Hf3Zr2C2N3 (R3m), -1.6% biaxial strain in the (0001) plane
functional: PBE
volume: 12 Å³/atom

La2YLuO6 (P3m1)
functional: AM05
volume: 14 Å³/atom

Cu2NiSnSe4 (I-4), +0.5% biaxial strain in the (110) plane
functional: PET-OMat-S (machine-learned potential)
volume: 23 Å³/atom

CuPt-ordered In2PAs (R3m)
functional: PBE
volume: 28 Å³/atom

ZrHfCu2 (Pmma)
functional: MACE-MPA-0 (machine-learned potential)
volume: 18 Å³/atom

Sc2InAl2N5 (R-3m), R-3m-ordered, unlike-pair fraction 0%
functional: PET-OMat-S (machine-learned potential)
volume: 11 Å³/atom

ZrN (P63/mmc), -0.5% biaxial strain in the (11-20) plane
functional: PET-MAD-S 1.6 (machine-learned potential)
volume: 12 Å³/atom
observed: unstrained ZrN (Fm-3m): volume 11.99 Å³/atom (diffraction)

tetragonal YNbO4 (I41/a)
functional: PET-OMAD-S (machine-learned potential)
volume: 12 Å³/atom
observed: YNbO4 (C2/c): volume 12.36 Å³/atom (diffraction)

Y3Ir2Ga2Sb2 (C2/m), +1% uniaxial strain parallel to [001]
functional: PBEsol
volume: 20 Å³/atom

Sc4InAlN6 (C2/m), -1% uniaxial strain parallel to [001]
functional: PBE
volume: 11 Å³/atom

Hf2ZrSe4Te2 (P3m1), (0001) plane strained biaxially by +2%
functional: rev-vdW-DF2
volume: 27 Å³/atom

Y2Sc5InN8 (C222)
functional: optB86b-vdW
volume: 12 Å³/atom